GW (G₀W₀@PBE) run on half-Heusler ZrPtGe, at the lattice parameters of TiPtGe finished: computed bandgap energy = 1.7 eV
HSE06@PBE run on HfZrSiGeTe8, isolated sheet, uniaxial ε = +1% along the shortest lattice translation finished: E_vac − E_VBM = 5.1 eV
PET-OMAD-S+D3(BJ) (machine-learned potential) run on In3Al2As5 in R3m, +1% biaxial strain in the (0001) plane finished: volume per atom = 26 Å³/atom
DFT (LDA) run on Ta2InSnS4 in P-6m2, +0.75% uniaxial strain along [0001] finished: DOS near EF (about ±0.4 eV) = 0.347 states/eV per atom
DFT-PBE run on Sr2Cu3InO7 in Pmmm, +1% uniaxial strain parallel to [001] finished: volume per atom = 13 Å³/atom
DFT-PBE run on FeMoAs2 in Pmn21, -1.5% biaxial strain in the (100) plane finished: longest Mo bond length in the first coordination shell = 2.594 Å, perpendicular strain ε⊥ along the (100) normal = 1.528 %
DFT (LDA) run on PtAuIn2Ge2 in R-3m, +1.6% uniaxial strain parallel to [11-20] finished: DOS near EF (about ±0.2 eV) = 0.399 states/eV per atom
GLLB-SC run on RbBr in Fm-3m, at the lattice parameters of KBr finished: harmonic mean of the directional hole effective masses = 1.440 m_e
PBE+D3(BJ) run on SnSSe in P63mc, biaxial ε∥ = +1.6%, (0001) plane finished: strain energy Es = 4.738 meV/atom, average in-plane stress (tensile positive) = 1.941 GPa
PET-OMat-S (machine-learned potential) run on CdZnO2 in P3m1 finished: energy relative to the Cm phase (form 1) = 14.40 meV/atom
DFT-PBE run on NaO in P-62m finished: minimum optical phonon frequency ω_min at the Γ point (imaginary modes negative) = 137.9 1/cm, mean high-frequency relative permittivity = 2.475, long-wavelength refractive index n∞ averaged over polarisation directions = 1.573, birefringence n∥ − n⊥ relative to the optic axis = 0.139
DFT-PBE run on LiBiF6 in R-3 (remark: doubtful) finished: volume per atom = 15 Å³/atom; vs experimental value: volume = 13.55 Å³/atom (diffraction)
DFT-PBEsol run on Sc2InN3 in P-3m1 (remark: doubtful: it includes the strain energy of another functional's geometry) finished: E_f = -1.3 eV atom⁻¹
rev-vdW-DF2 run on Bi2RuFeO6 in Pmm2, biaxial ε∥ = +0.5%, (100) plane (remark: doubtful) finished: volume per atom = 13 Å³/atom
DFT-PBE run on HfGeO4 in Cmmm finished: bulk modulus B0 = 206 GPa; vs experimental value: HfGeO4 (I41/a): bulk modulus = 242 GPa (high-pressure angle-dispersive powder X-ray diffraction)
PBE+D3(BJ) run on Al4TeSe2S in P3 finished: harmonic mean of the directional hole effective masses = 0.460 m_e, relative energy E_rel (reference: P3m1 ordering) = -28.98 meV/atom
r2SCAN+rVV10+SOC run on TaNbP2 in P-6 finished: DOS near EF (about ±0.4 eV) = 0.370 states/eV per atom
MACE-MPA-0 (machine-learned potential) run on cubic double perovskite Ba2YNbO6 finished: volume per atom = 16 Å³/atom; vs experimental value: volume = 14.99 Å³/atom (diffraction)
DFT-PBEsol run on TaW2Nb in Pmmm finished: calculated density = 16.17 g/cm^3, mean distance to the closest neighbouring atom = 2.772 Å, a-axis lattice constant = 3.201 Å, b lattice parameter = 4.527 Å, lattice constant c = 4.546 Å, mean distance between the niobium site and the 8 closest atoms = 2.776 Å
PET-OMat-S (machine-learned potential) run on WMoCo2Al4 in Pmm2, -0.5% biaxial strain in the (001) plane (remark: not the ground state) finished: volume per atom = 14 Å³/atom
MACE-MPA-0+D3(BJ) (machine-learned potential) run on LiAuO in I4/mmm finished: bulk modulus B0 = 80 GPa
DFT-r2SCAN run on 1H-CaAlSi, biaxial ε∥ = +0.5%, (0001) plane finished: DOS near EF (about ±0.2 eV) = 0.321 states/eV per atom, avg. Fermi velocity vF = 6.863 10⁵ m/s, strain energy Es = 0.594 meV/atom, average in-plane stress (tensile positive) = 1.018 GPa
PET-OMat-S (machine-learned potential) run on GeS, isolated sheet (remark: without LO-TO splitting) finished: maximum zone-center phonon frequency (no LO-TO splitting) = 329 1/cm
DFT-PBE run on CsCl-type TiRu, biaxial ε∥ = -0.8%, (001) plane finished: DOS near EF (about ±0.2 eV) = 0.258 states/eV per atom, avg. Fermi velocity vF = 7.125 10⁵ m/s, strain energy Es = 3.144 meV/atom, average in-plane stress (tensile positive) = -3.790 GPa
DFT-r2SCAN run on La2GeSiO7 in Cm finished: volume per atom = 15 Å³/atom
DFT-PBEsol run on orthorhombic LuCrO3, +3% biaxial (001) strain at constant perpendicular cell length (remark: not the ground state) finished: magnetic moment per atom = 0.6 Bohr magnetons per atom
LAK run on Ti2SiGeO8 in Imm2, on the lattice of Sn2SiGeO8 finished: computed bandgap energy = 1.9 eV
rVV10 run on LuSnPBr in R3m finished: E_f = -0.9 eV atom⁻¹
DFT (LDA) run on VTe2, isolated sheet, at the lattice parameters of TaTe2 (remark: doubtful) finished: DOS near EF (about ±0.2 eV) = 0.649 states/eV per atom, near-EF spin polarization = 3.87 %
DFT-PBE run on InGaAl2O6 in R3 (remark: doubtful: it includes the strain energy of another functional's geometry) finished: E_f = -2.3 eV atom⁻¹
optB88-vdW run on 3R-WS2 in R3m finished: single-crystal elastic constant C33 = 52.06 GPa, single-crystal elastic constant C44 = 15.23 GPa, isotropic Poisson ratio (VRH) = 0.230
PBE+D3(BJ) run on WMoS2Se2 in P-6m2 finished: volume per atom = 19 Å³/atom